BLYP gives hexagonal Ni2In (space group P6_3/mmc) (under 4 GPa pressure) (remark: doubtful: the average over energy may be far from the value at the Fermi level itself, and can even change the other way) a density of states within about 0.2 eV of the Fermi energy of 0.619 states/eV per atom.

GGA-PBEsol predicts that NaCl-type YSb has a ν_VRH of 0.258, a longitudinal wave speed cL in a polycrystal of 4.353 km s⁻¹, a transverse acoustic velocity vT in polycrystalline form of 2.485 km s⁻¹, an elastic Debye temperature θD of 268.7 K and a mean Fermi speed of 7.428 10⁵ m/s.

GGA-PBE predicts that ordered CdSe0.5Te0.5 (space group R3m) (+3% isotropic strain within the (0001) plane) has an a-axis lattice constant of 4.672 Å, a lattice parameter c of 43.37 Å, a mass density of 5.243 g/cm³, a mean NN distance of 2.766 Å, a shortest bond length from Cd to its first coordination sphere of 2.687 Å and a longest Cd–neighbour distance in the first coordination sphere of 2.867 Å.

AM05 predicts that 2H-CuAlO2 (space group P63/mmc) has a volume per atom of 9.9 Å^3/atom. When it is measured, the volume is 9.99 Å³/atom (diffraction).

GGA-PBE predicts that ordered In0.5AlGa0.5O3 (space group R3) (+2% isotropic strain within the (0001) plane) has a strain along the (0001) plane normal of -1.220 %.

GGA-PBEsol gives α-WO3 (space group P4/nmm) (+1.5% uniaxial strain parallel to [001]) a lowest optical phonon frequency at Γ (imaginary shown as negative) of -129.2 cm^-1.

PW91 gives AgTaO3 (space group R-3c) a ΔHf of -2.17 eV per atom.

r2SCAN meta-GGA predicts that Ge2Ga2Te5 (space group P-3m1) (remark: doubtful: it includes the strain energy of another functional's geometry) has a ΔHf of -0.10 eV per atom.

GGA-PBEsol predicts that Hf2ZrCN2 (space group P-3m1) (remark: doubtful: it includes the strain energy of another functional's geometry) has a ΔHf of -1.68 eV per atom.

GGA-PBEsol predicts that calcite-type AlBO3 has an a-axis lattice constant of 4.478 Å, a lattice parameter c of 13.72 Å, a mass density of 3.587 g/cm³, a mean NN distance of 1.492 Å, a shortest bond length from Al to its first coordination sphere of 1.926 Å and a longest Al–neighbour distance in the first coordination sphere of 1.926 Å. In the lab, it shows a = 4.464, c = 13.745 Å (diffraction).

GGA-PBEsol gives beta-NaS (space group P6_3/mmc) (+1% isotropic strain within the (0001) plane) (remark: without LO-TO splitting) a maximum zone-center phonon frequency (no LO-TO splitting) of 442 cm^-1. In the lab, unstrained NaS (P63/mmc) shows a highest zone-centre phonon of 450 cm⁻¹ (powder, Raman).

PBE+D3(BJ) gives VSSe (space group P3m1) (+1.6% isotropic strain within the (0001) plane) a volume per atom of 17.7 Å^3/atom.

GGA-PBEsol predicts that hexagonal InGaO3 (space group P63/mmc) (at 3 GPa) has a volume per atom of 11.4 Å^3/atom. As measured, InGaO3 (P63/mmc) at ambient pressure has a volume of 11.42 Å³/atom (diffraction).

GGA-PBE predicts that a free-standing 2D crystal of ordered Sb2S1.5Se1.5 (biaxial in-plane strain ε = -1%) has a mean NN distance of 2.585 Å, a vertical distance between the top and bottom atoms of 6.766 Å and a shortest bond length from Sb to its first coordination sphere of 2.495 Å.

GGA-PBEsol gives ordered Ga0.75Al0.25As (space group P-4m2) a lowest optical phonon frequency at Γ (imaginary shown as negative) of 67.69 cm^-1.

MACE-MPA-0 (machine-learned potential) predicts that Ni3Fe (space group Pmmn) has a total-energy difference E − E_R-3m of -67.14 meV/atom.

GGA-PBE predicts that Ba2TiSnO6 (space group Amm2) has a ΔHf of -2.64 eV per atom.

GGA-PBE gives Pd2GeSi (space group Pmc21) a ΔHf of -0.47 eV per atom.

MACE-MPA-0 (machine-learned potential) gives Pt5NiGe2Si (space group Pm) a ΔHf of -0.45 eV per atom.

r2SCAN meta-GGA gives MoReP2Br2 (space group P-6m2) a density of states within about 0.2 eV of the Fermi energy of 0.559 states/eV per atom.

GGA-PBEsol predicts that LaYAl2O6 (space group P-3m1) has a directional harmonic mean hole mass ⟨1/mh*⟩⁻¹ of 1.624 m_e.

HSE06 hybrid DFT predicts that WSeTe (space group P63mc) (-2.25% biaxial strain in the (0001) plane, other dimensions held) has a calculated E_gap of 1.11 eV.

PET-MAD-S 1.6 (machine-learned potential) gives TaW7 (space group P2/m) a ΔHf of -0.03 eV per atom.

DFT-LDA predicts that Fe2CoNi (space group Pmm2) has a calculated E_gap of 0.00 eV.